First-principles data

| crystal | space group | system | method | result | measured |
|---|---|---|---|---|---|
| Co | Fm-3m | (001) surface, 19.3 Å film | vdW-DF-cx | work function 4.46 eV | Co (fcc, Fm-3m): work function 5 eV |
| (100)-oriented lithium iron arsenide surface | P4/nmm | 3.8 Å thin film | PBEsol | density of states within about 0.2 eV of the Fermi level 0.547 states/eV per atom; spin polarisation near the Fermi level 4.28 %; largest spin moment on one atom 2.113 μB | - |
| tungstenite (tungsten disulfide) | P63/mmc | sheet, 2 ML | PBE | ionization potential 5.36 eV | WS2 (R3m): ionisation energy 5.74 eV (film, 1 layer) |
| (10-10)-oriented platinum ditelluride surface | P-3m1 | 10.5 Å thin film | PBEsol | mean distance to the nearest neighbour 2.640 Å; distance between the film's outermost nuclei 9.028 Å; shortest distance between two atoms 2.635 Å | - |
| (110)-oriented Au1 Mn2 Ni1 surface | P4/mmm | 4.2 Å thin film | LDA | work function 4.53 eV | - |
| Bi4 S5 Se1 | Pm | sheet, layer number N = 1 | PBE+D3(BJ) | theoretical band gap 1.07 eV | - |
| Ge2 Sn1 | P-3m1 | - | LDA | theoretical band gap 0.00 eV | - |
| (001)-oriented pyrite-type palladium diarsenide surface | - | 12.0 Å thin film | r²SCAN | mean distance to the nearest neighbour 2.438 Å; distance between the film's outermost nuclei 10.17 Å; shortest distance between two atoms 2.421 Å | - |
| Ge5 Sn1 | P3m1 | - | PBE | lattice constant a 4.184 Å; lattice constant c 10.27 Å; density 5.138 g/cm³; mean distance to the nearest neighbour 2.525 Å; shortest distance between two atoms other than H 2.491 Å | - |
| (100)-oriented Co1 Fe2 Ni1 surface | I-4m2 | 7.0 Å thin film | PBE | mean distance to the nearest neighbour 2.443 Å; distance between the film's outermost nuclei 5.380 Å; shortest distance between two atoms 2.402 Å | - |
| Ga1 In1 S1 Se1 | R3m | sheet, 4 ML | PBE0@PBE | theoretical smallest direct gap 1.809 eV | - |
| FeCoSi2 | P21 | - | PET-OMat-S (machine-learned potential) | volume 10.9 Å³ per atom | - |